Simulation summary

formula  space group  method  result  measured
Li6Dy4S9  R3m, no. 160  r2SCAN meta-GGA  ρ_calc 4.17 g/cm³; energy relative to the most stable decomposition products 66 meV per atom  -
PbBi2O4  P-1, no. 2  r2SCAN+rVV10  formation energy per atom -1.27 eV/atom  -
ilmenite-type NaBiO3  -  G0W0 from r2SCAN, before the exciton  calculated G₀W₀ quasiparticle gap (excitonic effects neglected) 3.03 eV  -
CuGaI4  I-4, no. 82  r2SCAN+rVV10  V/N 35.2 A^3/atom  volume 35.91 Å³/atom (diffraction)
KNiO2  P2/m, no. 10  r2SCAN+rVV10  V/N 12.0 A^3/atom  -
Mg2MnH7  P42nm  r2SCAN meta-GGA  ρ_calc 2.52 g/cm³; energy relative to the most stable decomposition products -5 meV per atom; cohesive energy Ec 2.52 eV/atom  -
Cs3LaCl6  P21/c, no. 14  DFT (PBE)  V/N 42.1 A^3/atom  -
InSnTe  R-3m  r2SCAN+rVV10  ρ_calc 5.58 g/cm³; energy relative to the most stable decomposition products 16 meV per atom; cohesive energy Ec 3.15 eV/atom  -
Ta2ReB2  P4/mbm  r2SCAN meta-GGA  magnetization M 0.00 μB/atom  -
HfZrI4  Pmn21, no. 31  HSE06 hybrid DFT  calculated energy gap 0.80 eV  -
NaSbSe2  P21/c, no. 14  r2SCAN meta-GGA  V/N 27.2 A^3/atom  -
TlP6Cl  Cc, no. 9  r2SCAN meta-GGA  V/N 23.9 A^3/atom  -
Ta3B4  Immm, no. 71  r2SCAN meta-GGA  ρ_calc 13.49 g/cm³; energy relative to the most stable decomposition products -6 meV per atom; cohesive energy Ec 7.77 eV/atom; DOS at the Fermi level 0.24 per eV per atom  density 13.6 g/cm³ (δ, orthorhombic, theoretical density)
TlMn2CrO6  Cmcm, no. 63  r2SCAN+rVV10  G 33 GPa; Young's modulus of elasticity 87 GPa  -
CsSiCl3  R3m, no. 160  r2SCAN meta-GGA  calculated energy gap 3.02 eV  -
MgH2  I41/amd, no. 141  HSE06 hybrid DFT  calculated minimum direct band gap 5.79 eV; ρ_calc 1.30 g/cm³  MgH2 (tetragonal, P42/mnm): density 1.45 g/cm³ (298 K)
zabuyelite (Li2CO3)  C2/c, no. 15  r2SCAN+rVV10  bulk elastic modulus 60 GPa  bulk modulus 31.5 GPa (powder, high-pressure neutron diffraction)
RbCuF3  C2221, no. 20  r2SCAN meta-GGA  formation energy per atom -2.36 eV/atom  -
Ba2PtAlSi2  P-6m2, no. 187  r2SCAN meta-GGA  magnetization M 0.00 μB/atom  -
K2NiIO6  P1, no. 1  r2SCAN+U  formation energy per atom -1.10 eV/atom  -
Na2PdBr4  P21/c, no. 14  r2SCAN+rVV10  calculated energy gap 1.16 eV  -
C40 NbSi2  P6422, no. 181  DFT (PBE)  V/N 14.7 A^3/atom  volume 14.60 Å³/atom (diffraction)
Cu2ZnTiS4  P-42m  r2SCAN meta-GGA  ρ_calc 4.03 g/cm³; energy relative to the most stable decomposition products 122 meV per atom; cohesive energy Ec 4.04 eV/atom  -
CrMnRuAl  F-43m, no. 216  r2SCAN meta-GGA  G 86 GPa; Young's modulus of elasticity 216 GPa  -